Simulation summary

Within HSE06, Ca2BiSbO6 (R-3) is found to have a calculated smallest direct gap of 4.256 eV. Within HISS, tetragonal Ta2NbSi2 (P4/mbm) is found to have a calculated band gap of 0.0 eV. Within PBEsol, TiV2Ru (F-43m) is found to have a lowest optical phonon at the zone centre (negative if imaginary) of 221.0 cm⁻¹, an electron-phonon coupling constant λ of 0.466 and an electrons' mean free path at 300 K of 4.931 nm. BeZnO2 (I-42d) (+0.5% biaxial strain in the (100) plane) was studied in r²SCAN, where its energy relative to the unstrained cell equals 0.293 meV/atom and its mean in-plane stress, positive in tension equals 1.179 GPa. cubic CoPSe (P213) was studied in PBEsol+DMFT, where its largest lasting moment of a d shell in the paramagnet equals 0.047 μB and its largest instantaneous moment of a d shell equals 1.325 μB. scheelite SrWO4 (I41/a) was studied in HSE06+BSE, where its binding energy of the lowest direct exciton equals 2.003 eV, its energy of the lowest bright exciton equals 4.342 eV and its refractive index at 589 nm with excitons equals 1.945. As measured, it has a refractive index of 1.8853 (scheelite, single crystal, at 589.3 nm, along c, minimum deviation prism). tetragonal Pt2Cu5Ni (I4/mmm) (+2% biaxial (100) strain at constant perpendicular cell length) was studied in HSE06, where its calculated band gap equals 0.0 eV. orthorhombic Ag2ZnSnS2Se2 (Fmm2) was studied in PBEsol, where its shear modulus (Hill average) equals 17.21 GPa, its Young's modulus (Hill average) equals 47.19 GPa, its Poisson's ratio (Hill average) equals 0.371, its longitudinal speed of sound in a polycrystal equals 3.936 km/s, its transverse speed of sound in a polycrystal equals 1.784 km/s and its elastic Debye temperature equals 208.0 K. Within PBEsol+SOC, cubic Rb2NbMnF6 (Fm-3m) (remark: doubtful: a reported test of magnetic order or of stability may not show what is said of it) is found to have a magnetic moment of 0.2 μB/atom. CsVCl6 (C2/m) was studied in N12-SX, where its calculated band gap equals 1.9 eV. rhombohedral Ra2AsI (R-3m) (-3% strain along [11-20], no Poisson relaxation) was studied in PBEsol, where its energy relative to the unstrained cell equals 5.752 meV/atom and its uniaxial stress, positive in tension equals -1.433 GPa. Within HSE06, monoclinic Ba3Sr2N2S2 (Cm) is found to have a transverse speed of sound in a polycrystal of 1.919 km/s and an elastic Debye temperature of 210.2 K. monoclinic NaGaSTe (Cc) was studied in PET-MAD-S 1.6+D3(BJ) (machine-learned potential), where its formation energy equals -1.0 eV/atom. Within PET-OMat-S (machine-learned potential), cubic ZrZnCu4 (F-43m) is found to have a volume of 14 Å³/atom. rhombohedral Pb2Zn4S5Se (R3m) was studied in SCAN0, where its calculated band gap equals 2.1 eV. rhombohedral CdZn3Si2O8 (R-3m) was studied in r²SCAN, where its density equals 5.734 g/cm³, its mean distance to the nearest neighbour equals 1.799 Å, its lattice constant a equals 5.897 Å, its lattice constant c equals 14.21 Å and its mean distance from the Si site to its 4 nearest neighbours equals 1.661 Å. Within HISS, cubic SbRh3 (Pm-3m) is found to have a volume of 15 Å³/atom. beta-Si3N4 (under uniaxial strain of -2% in the [0001] direction) was studied in PBEsol, where its volume equals 10 Å³/atom. Measurements on unstrained Si3N4 (P63/m) find a volume of 10.39 Å³/atom (200 K, diffraction). Within PET-MAD-S 1.6 (machine-learned potential), hcp Ti is found to have a volume of 17 Å³/atom. In experiments on Ti (P63/mmc), the volume is 17.66 Å³/atom (diffraction). tetragonal Fe4Al3GaGe4 (I4mm) was studied in HSE06, where its calculated band gap equals 0.0 eV. tetragonal ZrAgAu (I4mm) was studied in PBEsol (remark: without LO-TO splitting), where its highest zone-center phonon equals 198 cm-1. Within PBEsol, K2YSbTe4 (P2/m) is found to have an elastic Debye temperature of 192.3 K. tetragonal TiCuGe (P4/nmm) (in the ZrCuGe lattice) was studied in PBEsol, where its density of states within about 0.2 eV of the Fermi level equals 0.598 states/eV per atom, its Drude plasma energy (mean over directions) equals 3.740 eV, its Drude plasma energy (in the basal plane) equals 3.760 eV, its Drude plasma energy (along c) equals 3.699 eV, its resistivity times mean free path, ρλ (mean over directions) equals 14.23 10⁻¹⁶ Ω m² and its resistivity times mean free path, ρλ (in the basal plane) equals 14.77 10⁻¹⁶ Ω m². Within N12-SX, cubic K4AuCl3 (Pm-3m) is found to have a hole mass (harmonic mean over directions) of 3.135 m_e.